| Formula | Symmetry | Case | Functional | Remark | Result | measured |
|---|---|---|---|---|---|---|
| CrAu7 | Fm-3m | - | GGA-PBEsol | - | theoretical band gap 0.00 eV | - |
| lead tin selenide PbSnSe₂ | P4/mmm | - | PET-OMat-S (machine-learned potential) | - | shear modulus (Hill average) 22.56 GPa; Young's modulus (Hill average) 58.28 GPa; elastic constant C11 75.45 GPa; elastic constant C12 50.87 GPa; elastic constant C13 13.32 GPa; elastic constant C33 113.8 GPa | - |
| niobium zirconium carbide Nb₃ZrC₂ | Cm | - | r²SCAN | doubtful: it includes the strain energy of another functional's geometry | formation energy -0.63 eV per atom | - |
| α-cristobalite SiO2 | P41212 | +2.4% uniaxial strain along [100] | GGA-PBEsol | - | mean electronic relative permittivity 2.217; long-wavelength refractive index (mean over directions) 1.489 | unstrained SiO2 (P41212): electronic permittivity = 2.2 (along c); unstrained SiO2 (low-cristobalite, P41212): refractive index = 1.487 (at 589 nm, 298 K, synthetic, mean index, white light, immersion) |